First-principles data

Sc4AlGa3 (Cm), at 10 GPa / DFT-PBEsol / D(E) averaged from about 0.2 eV below to about 0.2 eV above E_F: 1.042 states/eV per atom
TiGe (P-6m2), same cell size and shape as SnGe / hybrid DFT (HSE06) / D(E) averaged from about 0.2 eV below to about 0.2 eV above E_F: 0.515 states/eV per atom / spin polarisation of the electronic states near the Fermi level: 99.69 % / maximum spin magnetic moment on a single atom: 0.728 μB
gamma′-TiCo3, (001) in-plane biaxial strain of +1.5%, no out-of-plane cell relaxation / LDA (VWN) / D(E) averaged from about 0.2 eV below to about 0.2 eV above E_F: 1.388 states/eV per atom / average v_F: 2.171 10⁵ m/s / spin polarisation of the electronic states near the Fermi level: -52.64 % / maximum spin magnetic moment on a single atom: 1.032 μB
ZrCo2Sb2 (I4/mmm) / DFT-PBEsol / D(E) averaged from about 0.2 eV below to about 0.2 eV above E_F: 0.566 states/eV per atom / spin polarisation of the electronic states near the Fermi level: -7.31 % / G_VRH: 28.59 GPa / VRH Young's modulus: 80.15 GPa / C11: 162.7 GPa / C12: 110.9 GPa
GaAl3N3P (Cm), (010) biaxial strain, ε = +3% / M11-L / D(E) averaged from about 0.2 eV below to about 0.2 eV above E_F: 0.064 states/eV per atom
Li5AuCu4 (Cmmm) / HISS / D(E) averaged from about 0.2 eV below to about 0.2 eV above E_F: 0.248 states/eV per atom
MoW3 (Immm) / SCAN+rVV10 / D(E) averaged from about 0.2 eV below to about 0.2 eV above E_F: 0.452 states/eV per atom / average v_F: 7.851 10⁵ m/s
RbCO3 (R-3c), (11-20) in-plane biaxial strain of -3.6%, no out-of-plane cell relaxation / DFT (LDA) (remark: doubtful: the average over energy may be far from the value at the Fermi level itself, and can even change the other way) / D(E) averaged from about 0.2 eV below to about 0.2 eV above E_F: 1.086 states/eV per atom
TaNiSi (F-43m), at 5 GPa / hybrid DFT (HSE06) / D(E) averaged from about 0.2 eV below to about 0.2 eV above E_F: 0.505 states/eV per atom / average v_F: 5.162 10⁵ m/s
Sc4As3S (Cmmm), same cell size and shape as Sc4As3Se / hybrid DFT (HSE06) / D(E) averaged from about 0.2 eV below to about 0.2 eV above E_F: 0.215 states/eV per atom
Fe3Ge (Pm-3m), (001) biaxial strain, ε = -1.6% / LAK / D(E) averaged from about 0.2 eV below to about 0.2 eV above E_F: 0.337 states/eV per atom / average v_F: 6.105 10⁵ m/s / spin polarisation of the electronic states near the Fermi level: 0.30 % / maximum spin magnetic moment on a single atom: 2.795 μB [lab value: unstrained Fe3Ge (Pm-3m): ordered moment = 2.2 μB (for Fe, by magnetisation measurements)]
TaPd2Ni (P4/mmm) / WC / D(E) averaged from about 0.2 eV below to about 0.2 eV above E_F: 1.698 states/eV per atom / average v_F: 1.830 10⁵ m/s / maximum spin magnetic moment on a single atom: 0.000 μB / spin polarisation of the electronic states near the Fermi level: 16.52 %
LaPd2Al (Pmmn) / DFT (r2SCAN) (remark: doubtful) / D(E) averaged from about 0.2 eV below to about 0.2 eV above E_F: 0.478 states/eV per atom
Fe5Ga (Cmmm), (001) biaxial strain, ε = +0.8% / hybrid DFT (HSE06) / D(E) averaged from about 0.2 eV below to about 0.2 eV above E_F: 0.282 states/eV per atom / spin polarisation of the electronic states near the Fermi level: -25.64 % / maximum spin magnetic moment on a single atom: 3.081 μB / strain energy E_s: 0.826 meV atom⁻¹ / direction-averaged in-plane stress σ_ip (positive for tension): 1.282 GPa
Fe3Zn (Pm-3m) / HISS / D(E) averaged from about 0.2 eV below to about 0.2 eV above E_F: 0.674 states/eV per atom / spin polarisation of the electronic states near the Fermi level: -69.96 % / maximum spin magnetic moment on a single atom: 3.185 μB
Ge2Si5C (Pmm2) / DFT-PBEsol / D(E) averaged from about 0.2 eV below to about 0.2 eV above E_F: 0.057 states/eV per atom
SrCa2LaNi (P4/mmm), (100) biaxial strain, ε = -0.75% / DFT-PBEsol / D(E) averaged from about 0.2 eV below to about 0.2 eV above E_F: 0.784 states/eV per atom / strain energy E_s: 0.785 meV atom⁻¹ / direction-averaged in-plane stress σ_ip (positive for tension): -0.504 GPa
Sn2GeSi2 (R-3m), +1.6% biaxial strain in the (0001) plane / DFT (LDA) / D(E) averaged from about 0.2 eV below to about 0.2 eV above E_F: 0.129 states/eV per atom / strain energy E_s: 5.084 meV atom⁻¹ / direction-averaged in-plane stress σ_ip (positive for tension): 1.925 GPa
Fe2Co (P-3m1) / DFT (r2SCAN) / D(E) averaged from about 0.2 eV below to about 0.2 eV above E_F: 0.340 states/eV per atom / spin polarisation of the electronic states near the Fermi level: -24.87 % / maximum spin magnetic moment on a single atom: 2.950 μB
Sr2ZnSi3 (Cm) / DFT (r2SCAN) / D(E) averaged from about 0.2 eV below to about 0.2 eV above E_F: 0.209 states/eV per atom
AuInSn2 (P4/mmm) / DFT-PBEsol (remark: doubtful) / D(E) averaged from about 0.2 eV below to about 0.2 eV above E_F: 0.440 states/eV per atom / average v_F: 8.228 10⁵ m/s
BaNbCuAs2 (I-4m2) / rSCAN / D(E) averaged from about 0.2 eV below to about 0.2 eV above E_F: 0.665 states/eV per atom
A15 Ta3Au / DFT (LDA) / D(E) averaged from about 0.2 eV below to about 0.2 eV above E_F: 1.428 states/eV per atom
AuCu2Al (Pmmm) / MN15-L / D(E) averaged from about 0.2 eV below to about 0.2 eV above E_F: 0.295 states/eV per atom / average v_F: 9.888 10⁵ m/s
ordered Zr0.25Hf0.75C (Pmmm) / HSEsol / D(E) averaged from about 0.2 eV below to about 0.2 eV above E_F: 0.086 states/eV per atom
Zr2S3Se (P3m1), on the lattice of Mo2S3Se / r2SCAN+D3(BJ) / D(E) averaged from about 0.2 eV below to about 0.2 eV above E_F: 0.358 states/eV per atom
Y2ScAg3 (P4/mmm), same cell size and shape as Y2ScCu3 / WC / D(E) averaged from about 0.2 eV below to about 0.2 eV above E_F: 0.708 states/eV per atom
vanadium aluminum carbide (R-3m) / DFT-PBEsol / D(E) averaged from about 0.2 eV below to about 0.2 eV above E_F: 0.812 states/eV per atom / average v_F: 2.502 10⁵ m/s / G_VRH: 75.51 GPa / VRH Young's modulus: 197.9 GPa / C11: 342.7 GPa / C12: 84.11 GPa [lab value: V2AlC (P63/mmc): shear modulus = 116 GPa, Young's modulus = 277 GPa (polycrystal, sound velocity)]
HfIr3 (Pm-3m), sheared by +0.75% between the [001] and [110] axes / MS-B86bl / D(E) averaged from about 0.2 eV below to about 0.2 eV above E_F: 0.660 states/eV per atom / average v_F: 5.122 10⁵ m/s / strain energy E_s: 0.615 meV atom⁻¹ / σ_shear: 1.747 GPa
VFe4Pd (F-43m) / WC (remark: doubtful) / D(E) averaged from about 0.2 eV below to about 0.2 eV above E_F: 1.043 states/eV per atom / spin polarisation of the electronic states near the Fermi level: -15.46 % / maximum spin magnetic moment on a single atom: 2.031 μB
TaV2Ga (P4/mmm) / MS-PBEl / D(E) averaged from about 0.2 eV below to about 0.2 eV above E_F: 0.763 states/eV per atom / average v_F: 2.616 10⁵ m/s
BaAu2B2 (I4/mmm), on the lattice of BaRh2B2 / MS2 / D(E) averaged from about 0.2 eV below to about 0.2 eV above E_F: 0.356 states/eV per atom